Calculations on a substitutional Pb impurity at the Al site (PbAl) in AlN (4.17% Pb doping, +1% biaxial strain in the (0001) plane) with revPBE+D3(BJ) yield a net magnetic moment of the simulation cell (spin only) of 1 μ_B and a maximum local spin moment of 0.201 μ_B. With r2SCAN+D4, we obtain for a 2D sheet of Bi$_{2}$Sb$_{4}$Te$_{9}$ (#12) (N = 2 layers) a calculated E$_{g}$ of 0.6 eV. With SevenNet-0 (machine-learned potential), we obtain for the (100) surface of Si2CGe (Pmn21) (6.7 Å film) a specific surface energy of 0.9 J/m2. With PBEsol, we obtain for the (100) orthorhombic ScLaO$_{3}$ surface (film 8.6 angstroms in thickness) a VBM depth below vacuum of 5.7 eV. Calculations on a neutral Te vacancy (next to 3 Cd and 1 Zn) in ZnCdTe2 (R3m) (28-atom cell, from the pure elements) with WC (remark: doubtful: it includes the strain energy of another functional's geometry) yield a formation energy of 2.5 eV. With HSE06@PBE, we obtain for SrFCl (#194) a calculated E$_{g}$ of 7.1 eV. With PBEsol, we obtain for the (010) Cd$_{3}$MgS$_{2}$Se$_{2}$ surface (#8) (film 8.4 angstroms in thickness) a VBM depth below vacuum of 6.0 eV. With PBEsol, we obtain for the neutral Cd vacancy (VCd) in ZnCdMg$_{2}$O$_{4}$ (#156) (supercell size: 32 atoms) a mean outward relaxation of the nearest neighbours around the defect of 0.136 Å and a maximum atomic displacement in the host lattice of 0.500 Å. With PBE, we obtain for the (100) surface of PtPdSi2 (Pmn21) (7.2 Å film) a work function φ of 4.8 eV. Calculations on Ti2MnCo (P4/mmm) with PBEsol yield a formation energy of -0.4 eV/atom. Calculations on the (001) surface of Al2SiO5 (Cmcm) (4.5 Å film) with PBEsol yield a calculated E$_{g}$ of 2.8 eV. In experiments on bulk Al2SiO5 (Pnma), the band gap is 9.1 eV (single crystal, XPS valence edge plus core-level electron energy loss onset). With HSE03, we obtain for SnSi$_{7}$ (#215) a calculated E$_{g}$ of 0.6 eV. With PBE, we obtain for the neutral Nb vacancy (VNb) in NbTi$_{2}$N$_{3}$ (#71) (supercell size: 30 atoms) a DOS within ~0.4 eV of E$_{F}$ of 0.403 states/eV per atom. With r2SCAN, we obtain for the (100) ZrHf$_{5}$N$_{6}$ surface (#12) (film 13.5 angstroms in thickness) (remark: doubtful) a DOS within ~0.2 eV of E$_{F}$ of 0.306 states/eV per atom. Calculations on the (001) MoW surface (#74) (film 13.3 angstroms in thickness) with PBE yield a specific surface energy of 3.1 J/m2. With HSE06@PBE, we obtain for the (11-20) BAlNP surface (#160) (film 9.5 angstroms in thickness) a calculated minimum direct band gap of 2.154 eV. With SevenNet-l3i5+D3(BJ) (machine-learned potential), we obtain for the (001) surface of rutile-type ZrO2 (P42/mnm) (8.1 Å film) a specific surface energy of 2.0 J/m2. When ZrO2 (phase not stated) is measured, the mean surface energy is 0.6 J/m². With MACE-MPA-0+D3(BJ) (machine-learned potential), we obtain for TiZrO$_{4}$ (#26) a compression modulus of 43 GPa. Measurements on TiZrO4 (columbite-type (alpha-PbO2), disordered cations, Pbcn) find a bulk modulus of 144 GPa (ceramic, 300 K, high-pressure x-ray diffraction). Calculations on the (11-20) surface of PtAs2 (P-3m1) (7.2 Å film) with PBE yield a work function φ of 4.7 eV. Calculations on Al4Sb3N (P-43m) with rev-vdW-DF2 yield a V/N of 24 Å³ per atom. With SevenNet-l3i5 (machine-learned potential), we obtain for a (010) slab of sinoite (Si$_{2}$N$_{2}$O) (film 11.1 angstroms in thickness) a specific surface energy of 2.1 J/m2. Calculations on PdK$_{2}$Br$_{4}$ (#123) with rSCAN (remark: doubtful) yield a reciprocal of the direction-averaged inverse hole effective mass of 3.307 m0. With PBE, we obtain for a neutral Ge-on-Ti antisite (site 2 of 2) in Ti4Si3Ge (Fmmm) (32-atom cell) a mean outward relaxation of the nearest neighbours around the defect of 0.029 Å and a maximum atomic displacement in the host lattice of 0.195 Å. Calculations on the (10-10) surface of CuAl3 (P-3m1) (9.6 Å film) with PBEsol yield a specific surface energy of 0.8 J/m2. With PBEsol, we obtain for the (010) β-ZrSi surface (#63) (film 5.0 angstroms in thickness) a work function φ of 3.4 eV. With r2SCAN+D3(BJ), we obtain for Cl substituting for S (site 2 of 4) in WSSe (P3m1) (1 in 12) a maximum local spin moment of 0.208 μ_B. Calculations on a 2D sheet of MoWS$_{4}$ (#59) (1-layer slab) with PBE+D3(BJ) yield a nearest-neighbor distance averaged over all atoms of 2.405 Å, a distance between the outermost atomic planes of 3.143 Å, a lattice constant a of 3.156 Å and a cell length b of 5.468 Å. Calculations on the (11-20) GaInAsSb surface (#156) (film 4.4 angstroms in thickness) with PBE+D4 (remark: doubtful: it includes the strain energy of another functional's geometry) yield a specific surface energy of 0.5 J/m2. With PBEsol, we obtain for a substitutional Zn impurity at the Ag site (ZnAg) in beta-AgI (#186) (5.56% Zn doping) a lattice constant a of 4.564 Å, a c-axis lattice parameter of 7.471 Å, a doped-site bond distance d$_{avg}$, averaged over the 4 nearest neighbours of 2.826 Å and a per-atom volume change ΔV/V$_{0}$ of 0.505 %. With PBEsol, we obtain for the (010) TaLiO$_{3}$ surface (#63) (film 11.3 angstroms in thickness) a specific surface energy of 3.2 J/m2. With AM05, we obtain for the (010) SiSn surface (#8) (slab thickness 8.4 Å, H-passivated) (remark: doubtful: it includes the strain energy of another functional's geometry) a surface formation energy with respect to the bulk and H$_{2}$ molecules of 0.141 J/m2. With PBEsol, we obtain for the (010) TiSi surface (#65) (film 10.3 angstroms in thickness) a specific surface energy of 1.4 J/m2.